First-principles data

At the PBEsol level, SnGe3Si2N8 [Imm2] (+1% biaxial strain in the (001) plane) shows a volume of 10 Å³ per atom.

According to r2SCAN, Ti2CuAl [#47] (+4.5% shear, axes [001] and [100]) has a density of states within about 0.2 eV of the Fermi energy of 0.908 states/eV per atom.

According to PBEsol, β-Zn2V2O7 (+3% biaxial (010) strain at constant perpendicular cell length) has a mean distance to the closest neighbouring atom of 1.782 Å, a smallest first-neighbour distance of zinc of 2.034 Å and a d_max from Zn to its first coordination shell of 2.377 Å.

At the PBEsol level, ordered NiSe0.5Te0.5 [#187] shows a mean distance to the closest neighbouring atom of 2.521 Å, a lattice constant a of 3.826 Å, a c-axis length of 5.127 Å and an average of the 8 shortest interatomic distances from the Ni site of 2.557 Å.

At the PBE level, ordered Cs0.5Rb0.5Cl [#123] (remark: doubtful) shows a harmonic mean of the directional hole effective masses of 1.331 m_0.

According to PBEsol, GeSiO4 [Cmmm] (+2.4% uniaxial strain along [001]) has a volume of 9 Å³ per atom.

According to HSE06@PBE, ordered In0.5Al0.5Sb [#160] (+1.5% biaxial (0001) strain at constant perpendicular cell length) has a theoretical band gap of 0.9 eV.

According to LDA, Ge7C [#146] (remark: without LO-TO splitting) has a highest phonon wavenumber at q = 0 (without LO–TO splitting) of 567 cm^-1.

At the r2SCAN level, ordered Sn0.5Ge0.25Si0.25O2 [#10] shows a volume of 10 Å³ per atom.

According to TPSS, cubic BaTiO3 [Pm-3m] (remark: doubtful: it includes the strain energy of another functional's geometry) has an energy difference ΔE with respect to the Amm2 phase of -5.27 meV atom⁻¹.

At the PBE+D3 level, ZnIn2S4 [#82] shows an electron effective mass m* of 0.18 m_0.

At the PBEsol level, Na3BN2 [#14] (-1.6% (100) biaxial strain) shows a volume of 13 Å³ per atom. In the lab, unstrained Na3BN2 (P21/c) shows a volume of 13.87 Å³/atom (diffraction).

According to PBE+D3(BJ), demicheleite-(Br) (BiSBr) [#62] (+3% (100) biaxial strain) has a harmonic mean of the directional hole effective masses of 1.040 m_0, a total energy per atom referenced to zero strain of 7.268 meV atom⁻¹ and a half-trace of the in-plane stress tensor (compression negative) of 1.381 GPa.

At the optB86b-vdW level, corundum-type Ti2O3 [R-3c] (remark: doubtful) shows a density of states within about 0.2 eV of the Fermi energy of 0.401 states/eV per atom.

At the PW91 level, cubic BaSnO3 (-1% (111) biaxial strain) shows a theoretical minimum vertical band gap of 1.210 eV. Experiment gives unstrained BaSnO3 (Pm-3m) a smallest direct gap of 3.5 eV (single crystal, onset of direct absorption, approximate, ellipsometry).

According to r2SCAN, TiWAl6 [#12] has a density of states within about 0.2 eV of the Fermi energy of 0.191 states/eV per atom.